We ran DFT-r2SCAN on half-Heusler MgAuSn [F-43m] (at 6 GPa) and found that its density of states within about 0.2 eV of the Fermi level is 0.315 states/eV per atom and its mean Fermi velocity is 10.83 10⁵ m/s. We ran DFT-PBEsol on a sheet of GaTe (+1% biaxial strain in its plane) and found that its calculated smallest direct gap is 1.467 eV. When barium indium niobate [P4/mmm] ((001) in-plane biaxial strain of +1%) is calculated with DFT-PBEsol, the lowest optical phonon at the zone centre (negative if imaginary) is -243.7 cm⁻¹. When Re2CoSi [F-43m] (using the Mn2CoSi cell parameters) is calculated with WC, the calculated band gap is 0.0 eV. When B20 iron monosilicide (-1.6% strain applied along the [111] axis) is calculated with DFT-PBE (remark: doubtful: the gap is so narrow that the bands may be crossed or inverted), the calculated band gap is 0.1 eV. Measurements on unstrained FeSi (P213) find a band gap of 0.06 eV (electrical transport). We ran DFT-PBE on MgZnO2 [P3m1] (+1.2% biaxial strain in the (0001) plane) and found that its energy relative to the unstrained cell is 2.159 meV/atom and its mean in-plane stress, positive in tension is 2.306 GPa. When ordered WGe0.5Si1.5 [I41md] (+2% strain applied along the [001] axis) is calculated with DFT-r2SCAN, the mean transverse strain is -0.342 %. When LaYIn2O6 [P3m1] is calculated with DFT-r2SCAN, the electron effective mass is 0.35 m_e.